{"formula": "CsLiSe", "sg": "Cmcm", "xc": "PBEsol", "isotropic aggregate VS [km/s]": 1.255, "Debye characteristic temperature from elastic data [K]": 125.0}
{"formula": "XeC2O4F2", "sg": "C2/m", "xc": "HSE06+D3(BJ)", "calculated smallest direct gap [eV]": 5.572}
{"formula": "C2H6Cl5TaTe", "sg": "Cmc21", "xc": "r2SCAN+D3(BJ)", "distance from H to its farthest first-shell neighbor [angstrom]": 1.087}
{"formula": "C6H14P4O4Te2", "sg": "P-1", "xc": "r2SCAN0", "calculated smallest direct gap [eV]": 2.076}
{"formula": "elemental chlorine (Cl)", "sg": "Fmmm", "xc": "rev-vdW-DF2", "average volume per atom [Å³/atom]": 28.3, "observed": "Cl (Cmce): volume 27.53 Å³/atom (22 K, diffraction)"}
{"formula": "C8H10INO", "sg": "P-1", "xc": "LDA", "remark": "doubtful: it includes the strain energy of another functional's geometry", "formation energy per atom [eV per atom]": -0.29}
{"formula": "WIn2OF5", "sg": "I4mm", "case": "at 3 GPa", "xc": "PBEsol", "average volume per atom [Å³/atom]": 15.9}
{"formula": "CB4Cl6O", "sg": "R3m", "case": "at 1.5 GPa", "xc": "optB88-vdW", "remark": "doubtful", "average electron effective mass [m_0]": 2.01}
{"formula": "Sc5PdSi4", "sg": "P4/mmm", "xc": "AM05", "remark": "doubtful: it includes the strain energy of another functional's geometry", "formation energy per atom [eV per atom]": -0.60}
{"formula": "TiVN2", "sg": "R-3m", "case": "-1.5% biaxial strain in the (0001) plane", "xc": "r2SCAN", "unit-cell parameter a [angstrom]": 2.913, "unit cell dimension c [angstrom]": 29.13, "crystallographic density Dx [g cm⁻³]": 5.902, "mean nearest-neighbour distance [angstrom]": 2.064, "shortest N–neighbor distance in the first coordination shell [angstrom]": 2.045, "distance from N to its farthest first-shell neighbor [angstrom]": 2.104}
{"formula": "MnSeSN3Cl2", "sg": "P-1", "xc": "r2SCAN+rVV10", "crystallographic density Dx [g cm⁻³]": 3.117, "mean nearest-neighbour distance [angstrom]": 1.803, "unit-cell parameter a [angstrom]": 5.623, "lattice parameter b [angstrom]": 7.072, "unit cell dimension c [angstrom]": 7.872, "Mn-site bond length averaged over the 2 nearest neighbours [angstrom]": 1.827}
{"formula": "rock-salt HgS", "sg": "Fm-3m", "xc": "r2SCAN", "electronic density of states near the Fermi level (within about 0.2 eV) [states/eV per atom]": 0.449, "average electron speed at the Fermi level [10⁵ m/s]": 5.096}
{"formula": "chalcopyrite zinc germanium diarsenide", "case": "+3% biaxial strain in the (100) plane", "xc": "r2SCAN", "E(ε) − E(0) [meV per atom]": 13.65, "avg. in-plane stress (+ = tension) [GPa]": 3.110}
{"formula": "Sr12Si3GeO4", "sg": "Pm", "case": "-1.5% uniaxial strain along [001]", "xc": "r2SCAN", "unit-cell parameter a [angstrom]": 7.164, "lattice parameter b [angstrom]": 10.13, "unit cell dimension c [angstrom]": 7.049, "crystallographic density Dx [g cm⁻³]": 4.130, "mean nearest-neighbour distance [angstrom]": 2.676, "shortest Sr–neighbor distance in the first coordination shell [angstrom]": 2.542}
{"formula": "CdZn5S5Se", "sg": "P3m1", "xc": "HSE06", "calculated smallest direct gap [eV]": 2.405, "directionally averaged hole effective mass (harmonic mean) [m_0]": 0.480}
{"formula": "AZTS (Ag2ZnSnS4)", "sg": "I-42m", "xc": "r2SCAN0", "calculated smallest direct gap [eV]": 2.313}
{"formula": "Li2SrGeSe4", "sg": "I-42m", "xc": "PBEsol", "average volume per atom [Å³/atom]": 23.6}
{"formula": "Au3Ni4Si", "sg": "P4/mmm", "case": "at 9 GPa", "xc": "PBEsol", "average volume per atom [Å³/atom]": 12.4}
{"formula": "Ag2CdSiSe2Te2", "sg": "Fmm2", "case": "+1% biaxial strain in the (001) plane", "xc": "PBEsol", "E(ε) − E(0) [meV per atom]": 0.732, "avg. in-plane stress (+ = tension) [GPa]": 0.441}
{"formula": "Ag2MnGaSe4", "sg": "C2", "xc": "HSE06", "total magnetic moment per atom [μ_B/atom]": 0.50}
{"formula": "Rb3NaAu2Sb2", "sg": "Pm", "xc": "PBEsol", "directionally averaged hole effective mass (harmonic mean) [m_0]": 1.207, "polycrystalline shear modulus in the Voigt-Reuss-Hill approximation [GPa]": 6.49, "VRH-averaged elastic modulus E [GPa]": 17.42, "νH": 0.343, "longitudinal wave velocity of the polycrystalline aggregate [km/s]": 2.191}
{"formula": "Zr2TaNbGe2", "sg": "Immm", "xc": "r2SCAN", "average volume per atom [Å³/atom]": 18.6}
{"formula": "HfZrTi2Nb4Ge4", "sg": "Amm2", "case": "+1% uniaxial strain along [100]", "xc": "PBEsol", "average volume per atom [Å³/atom]": 17.4}
{"formula": "MoCu3Co2", "sg": "P-6m2", "case": "on the lattice of MoRu3Co2", "xc": "r2SCAN", "electronic density of states near the Fermi level (within about 0.2 eV) [states/eV per atom]": 0.642, "spin polarization near the Fermi level [%]": -35.82, "maximum site-projected spin moment [μ_B]": 2.064}